First-principles data

Compound	Space group	Case	Functional	Result	experiment
CaSn₃Zn₂O₆	Cmm2	-	vdW-DF-cx	theoretical smallest direct gap 0.848 eV	-
C2H8ClN5O	P-1	-1.5% uniaxial strain along [001]	HSE06+D3(BJ)	theoretical smallest direct gap 6.001 eV; harmonic average of the effective mass of holes over crystal directions 4.262 m_e	-
Tl2CdZnF6	Fm-3m	-	HSE06	theoretical smallest direct gap 5.254 eV; harmonic average of the effective mass of holes over crystal directions 1.957 m_e	-
C18H10Cl2O2Se2	P-1	at 2 GPa	DD-RSH-CAM	theoretical smallest direct gap 2.426 eV	-
Rb₅CuAs₂	R3̄m	-	r2SCAN+D3(BJ)	theoretical smallest direct gap 1.104 eV	-
kesterite-type copper zinc silicon sulfide	-	-	HSE06	theoretical smallest direct gap 2.978 eV; harmonic average of the effective mass of holes over crystal directions 1.160 m_e; polycrystalline shear modulus in the Voigt-Reuss-Hill approximation 36.15 GPa; Young's modulus (Voigt–Reuss–Hill average) 94.03 GPa; stiffness matrix element C11 108.9 GPa; stiffness matrix element C12 60.00 GPa	Cu2ZnSiS4 (wurtz-stannite, Pmn21): smallest direct gap = 3.32 eV (300 K)
Mg₂Zn₃S₄Te	R3m	-	M08-SO	theoretical smallest direct gap 2.877 eV; median of the energy distribution of optical transitions 8.797 eV	-
potassium tantalate	Pm3̄m	biaxially strained by +0.5% in the (110) plane	HSEsol	theoretical smallest direct gap 4.016 eV	unstrained KTaO3 (Pm-3m): smallest direct gap = 4.35 eV (single crystal, spectroscopic ellipsometry)
Li₂BaGeSTeSe₂	Cm	-	HSEsol	theoretical smallest direct gap 1.888 eV	-
HfO2	P42/nmc	-	HSE06@PBE	theoretical smallest direct gap 6.630 eV	HfO2 (monoclinic, P21/c): smallest direct gap = 5.61 eV (powder, 300 K, diffuse reflectance)
Ag4In4Se5S3	P1	-1% biaxial strain in the (001) plane	GW (G0W0 from r2SCAN)	theoretical smallest direct gap 0.973 eV	-
C₁₀H₉N₃	P1̄	-	HSE06+D3	theoretical smallest direct gap 3.628 eV; harmonic average of the effective mass of holes over crystal directions 4.037 m_e	-